Crystal; Symmetry; Case; measured; Functional; Remark; Calculated direct band gap [eV]
wurtzite cadmium selenide; P6_3mc; uniaxial strain ε = -3% along [0001]; unstrained CdSe (wurtzite, P63mc): band gap 1.73 eV (at Γ); PBE+D3; -; 0.617
NaLiTaNbO6; R3; -; -; HSE06@PBE; -; 5.110
Ge5Si; P3m1; under biaxial strain of +1.5% in the (11-20) plane; -; GFN1-xTB (tight binding); doubtful: the gap is so narrow that the bands may be crossed or inverted; 0.049
InSb3Se3Te3; Cm; -; -; HSE03; -; 0.751
ordered Mg0.5Zn0.5O; P3m1; -; Mg0.5Zn0.5O (alloy, P63mc): band gap 4.5 eV (film); PBE; -; 1.575
Sc2InGaS6; P-6m2; -; -; PBE; doubtful: the gap is so narrow that the bands may be crossed or inverted; 0.121
YHF2; P4/mmm; -; -; MS2; -; 4.799
ordered ZnS0.25Se0.75; Pm; -; -; PBEsol; -; 1.378
Al2B2N3As; Pmm2; at 8 GPa; -; HSE06@PBE; -; 0.911
BaSr2Ti3O9; P4/mmm; -; -; HSE06; -; 3.547
Mg2CdZnO4; C2/m; under biaxial strain of -2% in the (100) plane; -; HSE06+D3(BJ)-ATM; -; 3.096
ScCu2InO4; P-3m1; +2% uniaxial strain along [1-100]; -; GW (G0W0@PBE); -; 1.951
ScSbTe3; P3m1; -; -; r2SCAN+D3(BJ); -; 1.049
cubic BAs; F-43m; -2.4% biaxial strain in the (001) plane; unstrained BAs (F-43m): smallest direct gap 4.12 eV (298 K, ellipsometry); HSE06@PBE; -; 3.912
zinc-blende gallium phosphide; F-43m; under biaxial strain of -3% in the (001) plane; unstrained GaP (F-43m): smallest direct gap 2.77 eV (298 K, spectroscopic ellipsometry); r2SCAN+D4; -; 2.610
hafnium tetrachloride; P2/c; uniaxial strain ε = +1% along [100]; -; GLLB-SC; -; 6.388
Sn2SiGeO8; Pmmm; uniaxially strained by +1% along [100], zero transverse strain; -; r2SCAN+D3(BJ); -; 1.670
InGa3PAs3; Pmm2; uniaxially strained by +3% along [010], zero transverse strain; -; HSE03; -; 0.550
B3 aluminum arsenide; -; -; smallest direct gap 2.9 eV (zinc blende, photoresponse of surface barrier contact); GW (G0W0@PBE); -; 2.694
Sn3MgO4; Amm2; under biaxial strain of +1.6% in the (001) plane; -; LAK; -; 2.426
lanthanum silver oxysulfide; P3m1; under biaxial strain of -0.8% in the (0001) plane; -; PW91; -; 0.198
ZrO2; P42/nmc; at 8 GPa; ZrO2 (tetragonal, P42/nmc): smallest direct gap 5.87 eV (film, nanostructure, 5 nm layers in Al2O3 nanolaminate, Al2O3 absorption subtracted, optical transmission and reflection); GW (G0W0@PBEsol); -; 5.846
RbScO2; P6_3/mmc; under biaxial strain of -4.5% in the (0001) plane; -; HSEsol; -; 5.514
Al3TaO7; C222_1; -; -; PBEsol; -; 2.955